{"compound": "VCu₃S₄", "space_group": "I-42m, tetragonal", "system": "Ti dopant on a vanadium site (Ti_V), 1 in every 4 substituted", "method": "DFT (r2SCAN)", "theoretical widest gap in the density of states around E_F [eV]": 0.209, "theoretical energy gap between occupied and unoccupied states [eV]": 0.000, "observed": "undoped VCu3S4 (P-43m): band gap = 1.55 eV (powder, optical spectroscopy)"}
{"compound": "LiF₂H", "space_group": "P6₃/mmc, hexagonal", "method": "DFT-PBEsol", "theoretical widest gap in the density of states around E_F [eV]": 8.093, "theoretical energy gap between occupied and unoccupied states [eV]": 8.093}
{"compound": "Ba₇Sb₄O", "space_group": "C2/m, monoclinic", "system": "neutral Sb vacancy (V_Sb) (7-fold site), 36 atoms per supercell", "method": "DD-RSH-CAM", "theoretical widest gap in the density of states around E_F [eV]": 0.628, "total magnetic moment per cell [μB]": 1, "highest spin moment of any atom [μB]": 0.034}
{"compound": "HgCdS₂", "space_group": "P3m1, trigonal", "system": "I dopant on a S site (I_S) (next to 4 Cd), 1 in every 16 substituted", "method": "hybrid DFT (HSE06)", "theoretical widest gap in the density of states around E_F [eV]": 0.833, "theoretical energy gap between occupied and unoccupied states [eV]": 0.000}